Simulation summary

According to WC, Ta₂WMoP₄ [Pmm2, orthorhombic] (remark: doubtful: it includes the strain energy of another functional's geometry) has a formation energy of -0.80 eV/atom.
According to DFT-LDA, SrAuSi₃ [I4mm, tetragonal] has a formation energy of -0.47 eV/atom.
At the WC level, θ-Al2Cu [I4/mcm] shows a formation energy of -0.19 eV/atom. As measured, it has a formation enthalpy of -9.75 kcal/mol (298 K).
At the PET-MAD-S 1.6 (machine-learned potential) level, CdAt2 [I-42d] shows a bulk modulus B of 13 GPa.
According to HSE12, HfV₃C₂N₂ [Pmmm, orthorhombic] has an average DOS within approximately ±0.2 eV of the Fermi level of 0.185 states/eV per atom.
At the DFT (PBEsol) level, Li₃NbO₄ [I4/mmm, tetragonal] ((110)-plane biaxial strain: +1.5%, cell clamped out of plane) (remark: without LO-TO splitting) shows a highest-frequency Γ mode without LO–TO splitting of 680 cm^-1.
According to EAM (force field), Heusler TiCo₂Al [Fm3̄m, cubic] (+2% [110] uniaxial strain, lateral dimensions fixed) has a wavenumber of the lowest-lying optical phonon at the Brillouin zone centre (negative if imaginary) of 156.6 cm^-1.
At the r2SCAN meta-GGA level, In2O3 [C2/m] shows a volume per atom of 12.2 Å3/atom. In experiments on In2O3 (R-3c), the volume is 12.61 Å³/atom (diffraction).
According to HSE06 hybrid DFT, SrAg₂Se₂ [P3̄m1, trigonal] has a calculated minimum direct band gap of 1.446 eV, a hole effective mass (harmonic mean over directions) of 0.311 mₑ, a VRH shear modulus G of 21.10 GPa, an E_VRH of 55.45 GPa, an elastic stiffness constant C11 of 83.50 GPa and an elastic stiffness constant C12 of 34.44 GPa.
According to DFT (PBEsol), In4AlN4As [Imm2] has a bulk modulus B of 118 GPa.
At the DFT-LDA level, SnPbSi₂O₈ [Cmmm, orthorhombic] shows a hole effective mass (harmonic mean over directions) of 1.427 mₑ.
According to SCAN, LaAgZn₂Al [Imm2, orthorhombic] has an average DOS within approximately ±0.2 eV of the Fermi level of 0.589 states/eV per atom.
At the r2SCAN meta-GGA level, Zr₂MoAu [P4/mmm, tetragonal] ([100]–[001] shear strain: +1.5%) shows a wavenumber of the lowest-lying optical phonon at the Brillouin zone centre (negative if imaginary) of 102.2 cm^-1.
At the HSE06 hybrid DFT level, FeNi2Cu [P4/mmm] (on the lattice of FePd2Cu) shows a magnetization M of 1.21 μB per atom.
According to DFT (PBEsol), In2GaTe2Se [P-3m1] has a bulk modulus B of 54 GPa.
At the PET-OMAD-S (machine-learned potential) level, B3AlAsSb3 [P3m1] (remark: without LO-TO splitting) shows a highest-frequency Γ mode without LO–TO splitting of 618 cm^-1.
At the r²SCAN+rVV10 level, Y2Ni2Ga [Immm] (-1.5% biaxial strain in the (001) plane) shows an average DOS within approximately ±0.2 eV of the Fermi level of 0.642 states/eV per atom, an energy relative to the unstrained structure of 3.858 meV/atom and a mean biaxial stress (tension positive) of -2.318 GPa.
At the DFT-LDA level, Cd₂SnSiN₄ [I4̄, tetragonal] shows a wavenumber of the lowest-lying optical phonon at the Brillouin zone centre (negative if imaginary) of 116.7 cm^-1.
According to PET-MAD-S 1.6 (machine-learned potential), Hf₂Ti₃VN₆ [P3̄m1, trigonal] has a formation energy of -1.82 eV/atom.
At the r2SCAN meta-GGA level, TiCuZnGa [Pmmm, orthorhombic] shows a λ_e-ph of 0.356 and a mean free path of electrons at room temperature of 5.800 nm.
According to WC, CaCuZn2 [R3m] has a volume per atom of 19.2 Å3/atom.
According to HSE06 hybrid DFT, AlRu [P4/mmm, tetragonal] has a volume per atom of 13.1 Å3/atom. Experiment gives AlRu (Pm-3m) a volume of 13.39 Å³/atom (diffraction).
At the DFT (PBEsol) level, Sr₂Ag₈ZnHg [P6̄m2, hexagonal] shows a volume per atom of 21.0 Å3/atom.
According to HISS, CdIn2SnAs4 [I-42m] has a hole effective mass (harmonic mean over directions) of 0.105 mₑ.